| Formula | Space group | System | Functional | Remark | Highest zone-center phonon frequency [cm⁻¹] | measured |
|---|---|---|---|---|---|---|
| CuIr | P-6m2 | - | PET-OMat-S (machine-learned potential) | without LO-TO splitting | 233 | - |
| Nb$_{2}$TiN$_{3}$ | P-3m1 | - | PET-OMat-S (machine-learned potential) | without LO-TO splitting | 531 | - |
| wurtzite CdSe | P6$_{3}$mc | +3% [0001] uniaxial strain | PBE+D3 | without LO-TO splitting | 179 | - |
| hcp Ru | P63/mmc | -1% biaxial strain in the (0001) plane | optB88-vdW | without LO-TO splitting | 250 | - |
| Al$_{3}$In$_{3}$As$_{2}$Sb$_{4}$ | Cm | - | SevenNet-0 (machine-learned potential) | without LO-TO splitting | 277 | - |
| HfSiO$_{4}$ | I4$_{1}$md | lattice fixed to that of GeSiO$_{4}$ | DFT-LDA | without LO-TO splitting | 1132 | unstrained HfSiO4 (I41/amd): highest zone-centre phonon = 1018 cm⁻¹ (Raman spectroscopy) |
| PbGeC2 | P-4m2 | +2% uniaxial strain along [110] | DFT (PBEsol) | without LO-TO splitting | 623 | - |
| akimotoite (MgSiO3) | R-3 | +2% uniaxial strain along [0001] | PET-OMat-S (machine-learned potential) | without LO-TO splitting | 747 | unstrained MgSiO3 (R-3): highest zone-centre phonon = 802 cm⁻¹ (powder, 293 K, Raman spectroscopy) |
| ordered Ni$_{2}$Ge$_{0.5}$Sn$_{0.5}$ | P-6m2 | - | SevenNet-l3i5 (machine-learned potential) | without LO-TO splitting | 271 | - |
| LiMgSb | P4/nmm | - | r2SCAN meta-GGA | without LO-TO splitting | 360 | - |
| SnCdS$_{2}$ | R-3m | - | PET-OMat-S (machine-learned potential) | without LO-TO splitting | 220 | - |
| ScAl2 | Fd-3m | on the lattice of YAl2 | DFT (PBE) | without LO-TO splitting | 381 | - |
| NiIr$_{11}$ | P-6m2 | at 4 GPa | PET-OMAD-S (machine-learned potential) | without LO-TO splitting | 268 | - |
| marcasite-type RuSb$_{2}$ | Pnnm | (001) in-plane biaxial strain of +1% | DFT (PBEsol) | without LO-TO splitting | 238 | - |
| Pb2HfZrO6 | P4/mmm | - | DFT (PBEsol) | without LO-TO splitting | 765 | - |
| In$_{2}$O | Pn-3m | - | revPBE+D3(BJ) | without LO-TO splitting | 309 | - |